Q: What does r²SCAN give for hexagonal Pt$_{2}$B in P6$_{3}$/mmc?
A: The volume is 12.8 Å³ per atom.

Task: estimate the r²SCAN result for AlWB MAB phase.
Answer: volume 11.5 Å³ per atom

Q: What does r²SCAN give for tetragonal Au$_{2}$Hf in I4/mmm?
A: The volume is 18.4 Å³ per atom.

In experiments on ThN (Fm-3m), the volume is 17.01 Å³/atom (diffraction).
Task: estimate the GGA-PBE result for rock-salt ThN in Fm$\bar{3}$m.
Answer: volume 17.3 Å³ per atom